At the r2SCAN+U level, triclinic copper metavanadate (CuV$_2$O$_6$) (#2) shows a wavenumber of the strongest IR band of 505 1/cm, an integrated molar absorption coefficient of the strongest IR line of 3488 km/mol per formula unit, a total integrated infrared absorption intensity per unit volume of 93.22 km/mol per Å³, an IR intensity ratio I$_{max}$/ΣI of 34 % and a maximum phonon frequency ω$_{max}$ at the Gamma point (no NAC) of 972 1/cm.
According to r2SCAN+D3, hexagonal ZnOHCl (#186) (remark: with a line 93% as strong at 755 cm⁻¹) has a wavenumber of the strongest IR band of 3682 1/cm.
According to r2SCAN+U, MgCrF6 (R-3) has a wavenumber of the strongest IR band of 598 1/cm, an integrated molar absorption coefficient of the strongest IR line of 1380 km/mol per formula unit, a total integrated infrared absorption intensity per unit volume of 33.80 km/mol per Å³, an IR intensity ratio I$_{max}$/ΣI of 43 % and a maximum phonon frequency ω$_{max}$ at the Gamma point (no NAC) of 654 1/cm.
At the r2SCAN+D3 level, HgO (P3221) shows a wavenumber of the strongest IR band of 570 1/cm, an integrated molar absorption coefficient of the strongest IR line of 378 km/mol per formula unit, a total integrated infrared absorption intensity per unit volume of 24.72 km/mol per Å³, an IR intensity ratio I$_{max}$/ΣI of 47 % and a maximum phonon frequency ω$_{max}$ at the Gamma point (no NAC) of 592 1/cm.
According to r2SCAN meta-GGA, tetragonal ZnCuAgGeTe$_4$ (#82) (remark: with a line 95% as strong at 211 cm⁻¹) has a wavenumber of the strongest IR band of 175 1/cm.
At the r2SCAN meta-GGA level, tetragonal MnSr$_2$SbO$_6$ (#87) (remark: with a line 82% as strong at 296 cm⁻¹) shows a wavenumber of the strongest IR band of 622 1/cm.
At the r2SCAN+U+rVV10 level, Fe2O(BO3) (P21/c) (remark: with a line 93% as strong at 1333 cm⁻¹) shows a wavenumber of the strongest IR band of 1161 1/cm.
According to r2SCAN meta-GGA, rhombohedral MgLiH$_3$ (#161) (remark: with a line 95% as strong at 562 cm⁻¹) has a wavenumber of the strongest IR band of 826 1/cm.
According to r2SCAN meta-GGA, tetragonal SnMgAg$_2$S$_4$ (#111) has a wavenumber of the strongest IR band of 328 1/cm, an integrated molar absorption coefficient of the strongest IR line of 1159 km/mol per formula unit, a total integrated infrared absorption intensity per unit volume of 11.09 km/mol per Å³, an IR intensity ratio I$_{max}$/ΣI of 55 % and a maximum phonon frequency ω$_{max}$ at the Gamma point (no NAC) of 343 1/cm.
According to r2SCAN+U, scheelite-type barium molybdate has a wavenumber of the strongest IR band of 813 1/cm, an integrated molar absorption coefficient of the strongest IR line of 2230 km/mol per formula unit, a total integrated infrared absorption intensity per unit volume of 39.35 km/mol per Å³, an IR intensity ratio I$_{max}$/ΣI of 56 % and a maximum phonon frequency ω$_{max}$ at the Gamma point (no NAC) of 908 1/cm. Experiment gives it a highest zone-centre phonon of 892 cm⁻¹ (spontaneous Raman).
According to DFT (PBEsol), monoclinic GaInTe$_3$ (#9) (remark: with a line 92% as strong at 171 cm⁻¹) has a wavenumber of the strongest IR band of 181 1/cm.
At the r2SCAN+D3 level, KSbS2 (C2/c) shows a wavenumber of the strongest IR band of 136 1/cm, an integrated molar absorption coefficient of the strongest IR line of 807 km/mol per formula unit, a total integrated infrared absorption intensity per unit volume of 12.49 km/mol per Å³, an IR intensity ratio I$_{max}$/ΣI of 57 % and a maximum phonon frequency ω$_{max}$ at the Gamma point (no NAC) of 333 1/cm.
According to r2SCAN+U, monoclinic CuVP$_2$O$_8$ (#11) (remark: with a line 84% as strong at 1016 cm⁻¹) has a wavenumber of the strongest IR band of 839 1/cm.
According to r2SCAN meta-GGA, Ba5OS4 (R-3m) (remark: with a line 83% as strong at 157 cm⁻¹) has a wavenumber of the strongest IR band of 151 1/cm.